ZrZnSn2 in P4/mmm, #123, cell parameters taken from ZrZnAl2
functional: OFR2
average DOS within approximately ±0.2 eV of the Fermi level: 0.441 states/eV per atom
average band velocity magnitude at E_F: 7.160 10⁵ m/s

LiVTe2 in P63/mmc, #194, biaxially strained by +2% in the (0001) plane
functional: DFT (LDA)
frequency of the lowest Γ-point optical mode (negative values denote imaginary frequencies): 39.63 1/cm

LaTi2Ge4 in I4/mmm, #139
functional: DFT-HSE06
remark: doubtful: it includes the strain energy of another functional's geometry
formation energy: -0.51 eV atom⁻¹

SrPt2Zn3 in P6/mmm
functional: PET-MAD-S 1.6 (machine-learned potential)
compression modulus: 98 GPa

Sc3Bi2S in C2/m, #12
functional: SCAN
average DOS within approximately ±0.4 eV of the Fermi level: 0.434 states/eV per atom

Zn2GeSiP4 in I-4, #82
functional: optB88-vdW
theoretical minimum direct band gap: 1.549 eV

ScNb2Zn6 in P6/mmm, #191
functional: DFT-PBEsol
formation energy: -0.15 eV atom⁻¹

CsCl-type cesium auride
functional: PET-MAD-S 1.6 (machine-learned potential)
average volume per atom: 38.5 Å3/atom
experiment: volume 38.71 Å³/atom (diffraction)

TaMo3Se7Te in P3m1, #156
functional: rVV10
second-order elastic constant C33: 56.55 GPa
second-order elastic constant C44: 12.45 GPa
ν_VRH: 0.255

InGa2N2As in Imm2, #44, biaxially strained by -0.75% in the (001) plane
functional: DFT-HSE06
theoretical bandgap energy: 0.00 eV

Sr2MnSnO6 in I4/m, #87, biaxially strained by +2.4% in the (001) plane
functional: PET-OMat-S (machine-learned potential)
frequency of the lowest Γ-point optical mode (negative values denote imaginary frequencies): -97.49 1/cm

CaMg2Bi2 in P-3m1, #164, biaxially strained by +1.5% in the (0001) plane
functional: DFT-HSE06
theoretical minimum direct band gap: 0.854 eV

ZrNbSn in I4/mmm, +3% biaxial strain in the (110) plane
functional: r²SCAN+D3(BJ)-ATM
average DOS within approximately ±0.2 eV of the Fermi level: 0.551 states/eV per atom
strain energy: 36.25 meV/atom
mean in-plane normal stress in the tension-positive convention: 8.597 GPa

Fe8CoNi3 in C2/m
functional: DFT-PBEsol
remark: doubtful: the cell and its end members may not have kept one structure
enthalpy of mixing ΔH_mix from the I4/mmm end members Fe2Co and Fe2Ni: 4.286 meV/atom

SrScS2Cl in C2/m, #12
functional: PET-MAD-S 1.6 (machine-learned potential)
formation energy: -2.30 eV atom⁻¹

sulfur trioxide in P6322, #182
functional: DFT-PBEsol
average volume per atom: 7.5 Å3/atom
experiment: SO3 (Pna21): volume 14.34 Å³/atom (diffraction)

YGaN2 in I-42d, #122
functional: DFT-r2SCAN
theoretical bandgap energy: 2.89 eV

Hf3ZrTa4N4 in I4mm
functional: DFT-r2SCAN
theoretical bandgap energy: 0.00 eV

Ba3BrCl5 in Amm2
functional: r²SCAN+D3(BJ)-ATM
m_e*: 0.62 m_0

KAuSe2 in P4/mbm, -3% biaxial strain in the (100) plane
functional: DFT-PBEsol
remark: doubtful
static dielectric constant: 10.7

TlNaTeBr4Cl2 in C2, #5, cell parameters taken from KNaTeBr4Cl2
functional: HLE16
theoretical minimum direct band gap: 2.815 eV

NaLiCdTiO4 in I-4, #82, biaxially strained by +3% in the (001) plane
functional: DFT-r2SCAN
remark: without LO-TO splitting
top zone-centre optical mode: 730 1/cm

LiSrP in P-6m2
functional: PET-OMat-S+D3(BJ) (machine-learned potential)
average volume per atom: 21.5 Å3/atom

Li3PTeSe3 in Cm, +1.5% biaxial strain in the (100) plane
functional: DFT-HSE06
theoretical minimum direct band gap: 2.571 eV

PdB in P-3m1, #164
functional: DFT-HSE06
theoretical bandgap energy: 0.00 eV

methane in C2/c, #15, at 2 GPa
functional: r²SCAN+D3(BJ)
theoretical minimum direct band gap: 8.565 eV

Au4GaAl3 in P4/mmm, #123
functional: DFT-HSE06
average DOS within approximately ±0.2 eV of the Fermi level: 0.267 states/eV per atom

Ag3Al5 in P2/m, #10
functional: PET-MAD-S 1.6 (machine-learned potential)
formation energy: -0.03 eV atom⁻¹

rutile magnesium fluoride in P42/mnm, #136, under +4.5% shear between [001] and [110]
functional: HSE06@PBE
theoretical minimum direct band gap: 9.314 eV
experiment: unstrained MgF2 (P42/mnm): band gap 12.4 eV (reflectance)

SrPt2ZnIn in I-4m2, #119
functional: M06-SX
average DOS within approximately ±0.2 eV of the Fermi level: 0.298 states/eV per atom

K2AgIrCl6 in P-3m1, #164, -0.5% axial strain in the [1-100] direction
functional: DFT-HSE06
frequency of the lowest Γ-point optical mode (negative values denote imaginary frequencies): -37.22 1/cm

LuRuSn in P4/nmm, on the lattice of LaRuSn
functional: HSE12s
theoretical bandgap energy: 0.00 eV